Calculations on Li2PdCd (Fm-3m) with LDA yield a volume per atom of 13.9 Å³/atom. With LDA, we obtain for orthorhombic Ni2OSBr2 (#25) (at 3 GPa) a theoretical Eg of 0.00 eV. With PBE, we obtain for ω-columbium a min. optical phonon freq. at Γ (imag. as negative) of -169.7 cm-1. Calculations on tetragonal VMn2Al (#131) with PBEsol (remark: doubtful) yield a net spin moment of 0.46 Bohr magnetons per atom. In experiments on VMn2Al (Fm-3m), the saturation moment per atom is 0.4575 μB (polycrystal, 5 K, SQUID VSM magnetisation).